First-principles data

Crystal	Symmetry	System	Functional	Remark	Result	experiment
L21 AlFeCo₂	-	uniaxial [111] strain of +0.75%	r2SCAN	-	near-Fermi-level density of states (DOS, window half-width ≈ 0.2 eV) 0.293 states/eV per atom; mean Fermi speed 5.835 10⁵ m/s; spin polarization P close to the Fermi level 28.18 %; largest local spin magnetic moment μ_spin 2.949 μ_B; strain-induced change in total energy 0.731 meV atom⁻¹; axial stress under uniaxial loading (tensile positive) 2.725 GPa	CoFe0.5Al0.5 (Pm-3m): ordered moment 2.68 μB (film, 10 nm, for Fe, 300 K, XMCD sum rules)
A15 W	-	uniaxial [110] strain of +0.5%	optB88-vdW	-	near-Fermi-level density of states (DOS, window half-width ≈ 0.2 eV) 0.319 states/eV per atom	-
L12 Rh₃Nb	-	(111) in-plane biaxial strain of -3%, no out-of-plane cell relaxation	r²SCAN+SOC	-	near-Fermi-level density of states (DOS, window half-width ≈ 0.2 eV) 0.482 states/eV per atom; mean Fermi speed 5.870 10⁵ m/s; strain-induced change in total energy 60.84 meV atom⁻¹; mean in-plane stress (negative in compression) -24.41 GPa	-
SnPbAs₂	I-42d	-	optB88-vdW	-	near-Fermi-level density of states (DOS, window half-width ≈ 0.2 eV) 0.150 states/eV per atom	-
ZnCuTiMg	F-43m	(110) in-plane biaxial strain of +3%, no out-of-plane cell relaxation	r2SCAN	-	near-Fermi-level density of states (DOS, window half-width ≈ 0.2 eV) 0.524 states/eV per atom; mean Fermi speed 4.256 10⁵ m/s; strain-induced change in total energy 19.62 meV atom⁻¹; mean in-plane stress (negative in compression) 6.408 GPa	-
Ti₆N₂O	P-31m	-	r²SCAN+rVV10	-	near-Fermi-level density of states (DOS, window half-width ≈ 0.2 eV) 0.731 states/eV per atom	-
NiPt₂Ru₃	P4/mmm	(100) in-plane biaxial strain of +1.5%, no out-of-plane cell relaxation	HSE06	-	near-Fermi-level density of states (DOS, window half-width ≈ 0.2 eV) 0.924 states/eV per atom; strain-induced change in total energy 12.69 meV atom⁻¹; mean in-plane stress (negative in compression) 9.559 GPa	-
A15 PtV₃	Pm-3n	biaxially strained by +0.8% in the (001) plane	PBEsol	-	near-Fermi-level density of states (DOS, window half-width ≈ 0.2 eV) 1.437 states/eV per atom; strain-induced change in total energy 2.576 meV atom⁻¹; mean in-plane stress (negative in compression) 3.691 GPa	-
WTaSe₂Te₂	P3m1	biaxially strained by +0.5% in the (0001) plane	r²SCAN+rVV10	-	near-Fermi-level density of states (DOS, window half-width ≈ 0.2 eV) 0.477 states/eV per atom; strain-induced change in total energy 0.698 meV atom⁻¹; mean in-plane stress (negative in compression) 0.927 GPa	-
InGa3Sb2As2	R3m	-	LDA	-	near-Fermi-level density of states (DOS, window half-width ≈ 0.2 eV) 0.033 states/eV per atom	-
Ga₂La	I4₁/amd	-	HSE06	-	near-Fermi-level density of states (DOS, window half-width ≈ 0.2 eV) 0.502 states/eV per atom	-
In₃NiCu	P3m1	lattice parameters set to PdNiIn₃ values	TM	-	near-Fermi-level density of states (DOS, window half-width ≈ 0.2 eV) 0.252 states/eV per atom	-
Ba2ZnIn3	Cm	-	r2SCAN	-	near-Fermi-level density of states (DOS, window half-width ≈ 0.2 eV) 0.454 states/eV per atom; direction-averaged Drude plasma frequency 2.897 eV; direction-averaged resistivity scaling figure of merit (ρ_0λ) 30.39 10⁻¹⁶ Ω m²	-
AuTiZr₂	P4/mmm	biaxially strained by -0.8% in the (100) plane	PBEsol	-	near-Fermi-level density of states (DOS, window half-width ≈ 0.2 eV) 0.864 states/eV per atom; mean Fermi speed 2.628 10⁵ m/s; strain-induced change in total energy 1.422 meV atom⁻¹; mean in-plane stress (negative in compression) -1.474 GPa	-
Hf3MoRu2	P4/mmm	-	BLYP+SOC	doubtful	near-Fermi-level density of states (DOS, window half-width ≈ 0.2 eV) 0.686 states/eV per atom	-
ScAgGa	P-6m2	-	HSE06	-	near-Fermi-level density of states (DOS, window half-width ≈ 0.2 eV) 0.502 states/eV per atom; mean Fermi speed 5.457 10⁵ m/s; polycrystalline shear modulus in the Voigt-Reuss-Hill approximation 52.63 GPa; Hill-averaged Young's modulus 132.0 GPa; elastic constant C11 189.7 GPa; elastic constant C12 66.85 GPa	-
rutile VO₂	P4₂/mnm	biaxially strained by +1.5% in the (110) plane	r2SCAN	-	near-Fermi-level density of states (DOS, window half-width ≈ 0.2 eV) 0.477 states/eV per atom; spin polarization P close to the Fermi level 100 %; largest local spin magnetic moment μ_spin 1.005 μ_B; strain-induced change in total energy 8.117 meV atom⁻¹; mean in-plane stress (negative in compression) 8.479 GPa	-
Cr5Ta	P6/mmm	-	r2SCAN	-	near-Fermi-level density of states (DOS, window half-width ≈ 0.2 eV) 0.795 states/eV per atom; polycrystalline shear modulus in the Voigt-Reuss-Hill approximation 57.37 GPa; Hill-averaged Young's modulus 159.6 GPa; Poisson's ratio ν_H in the Hill approximation 0.391; longitudinal sound velocity v_l (polycrystalline) 5.849 km s⁻¹; v_t (polycrystal) 2.478 km s⁻¹	-
WPt2	Immm	+1% biaxial strain in the (001) plane	HSE12	-	near-Fermi-level density of states (DOS, window half-width ≈ 0.2 eV) 0.385 states/eV per atom; mean Fermi speed 7.536 10⁵ m/s; strain-induced change in total energy 6.058 meV atom⁻¹; mean in-plane stress (negative in compression) 6.391 GPa	-
PtPd₃Sc₂	R-3m	lattice parameters set to Sc₂Co₃Pt values	r2SCAN	-	near-Fermi-level density of states (DOS, window half-width ≈ 0.2 eV) 0.608 states/eV per atom	-
HfGaAl	Pmma	-	v2-sregTM	-	near-Fermi-level density of states (DOS, window half-width ≈ 0.2 eV) 0.422 states/eV per atom	-
Al₂In₃NAs₄	Imm2	lattice parameters set to In₃Al₂NP₄ values	PBEsol	-	near-Fermi-level density of states (DOS, window half-width ≈ 0.2 eV) 0.029 states/eV per atom	-
Sc2CuPd	Fm-3m	-	HSE06	-	near-Fermi-level density of states (DOS, window half-width ≈ 0.2 eV) 0.558 states/eV per atom; mean Fermi speed 6.519 10⁵ m/s	-
NiIrW₂	Pmm2	-	r²SCAN+rVV10	-	near-Fermi-level density of states (DOS, window half-width ≈ 0.2 eV) 0.616 states/eV per atom; mean Fermi speed 4.428 10⁵ m/s	-